Computed values

Calculations on Al₅CoNbTi₃ (P4mm) with DFT (r2SCAN) yield a D(E) averaged from about 0.2 eV below to about 0.2 eV above EF of 0.683 states/eV per atom. When Zr3O (P6322) is measured, a = 5.617, c = 5.185 Å (powder, doped, neutron diffraction). With DFT (r2SCAN), we obtain for Zr₃O (P6₃22) (+1% biaxial strain in the (0001) plane) a unit-cell edge length a of 5.708 Å, a c-axis lattice parameter of 5.161 Å, a ρ_calc of 6.606 g cm⁻³, an average distance from each atom to its closest neighbor of 2.282 Å, a minimum first-shell distance around O of 2.282 Å and a longest O–neighbour distance in the first coordination sphere of 2.282 Å. Calculations on PtHf₂Ge (P2₁/m) (+1% biaxial strain in the (001) plane) with PET-OMat-S (machine-learned potential) yield a cell volume per atom of 19.2 Å³ per atom. Calculations on NiRu₂Mo (P4/mmm) (on the lattice of NbRu2Ni) with DFT (PBEsol) yield a total magnetic moment per atom of 0.00 Bohr magnetons per atom. Calculations on Au3In2 (P-3m1) (+1.6% biaxial strain in the (10-10) plane) with hybrid DFT (HSE06) yield a D(E) averaged from about 0.2 eV below to about 0.2 eV above EF of 0.230 states/eV per atom, an energy difference ΔE with respect to the unstrained lattice of 0.119 meV/atom and a half-trace of the in-plane stress tensor (compression negative) of 0.254 GPa. Calculations on SnCd₄S₃Te₂ (R3m) with r²SCAN+rVV10 yield a cell volume per atom of 23.8 Å³ per atom. With mTASK, we obtain for Ni₄VNb (Pmmn) a D(E) averaged from about 0.4 eV below to about 0.4 eV above EF of 0.757 states/eV per atom. Calculations on GaAlSTeSe (P1) (P1 order with 36% unlike pairs) with DFT (PBEsol) yield a formation energy per atom of -0.60 eV/atom. Calculations on Al₄V (I4/m) with DFT (LDA) yield a D(E) averaged from about 0.2 eV below to about 0.2 eV above EF of 0.618 states/eV per atom. With PET-OMat-S (machine-learned potential), we obtain for In₄CaAs₂ (C2/m) a cell volume per atom of 26.3 Å³ per atom. Calculations on GaCuOSe (P3m1) (at 10 GPa) with DFT (r2SCAN) yield a cell volume per atom of 15.3 Å³ per atom. Calculations on PbPd₂Sc₂ (P4/mbm) (-3% biaxial strain in the (110) plane) with DFT (r2SCAN) (remark: doubtful) yield a D(E) averaged from about 0.2 eV below to about 0.2 eV above EF of 0.399 states/eV per atom.